Calculated properties

Calculations on indium(III) arsenide [P63/mmc] with revPBE yield a volume per atom of 25 Å³/atom. In the lab, InAs (F-43m) shows a volume of 27.79 Å³/atom (diffraction). Calculations on WMo3S8 [Pmm2] (-1% (010) biaxial strain) with MACE-MPA-0+D3(BJ) (machine-learned potential) yield a volume per atom of 18 Å³/atom. With rigid-ion Morse (force field), we obtain for BaTiO3 [Amm2] (-0.75% biaxial strain in the (010) plane) (remark: doubtful) a volume per atom of 13 Å³/atom. Measurements on unstrained BaTiO3 (Amm2) find a volume of 12.85 Å³/atom (diffraction). With PBEsol+D3, we obtain for aluminium chloride [C2/m] (-1% [010] uniaxial strain) a volume per atom of 21 Å³/atom. In experiments on unstrained AlCl3 (C2/m), the volume is 22.09 Å³/atom (diffraction).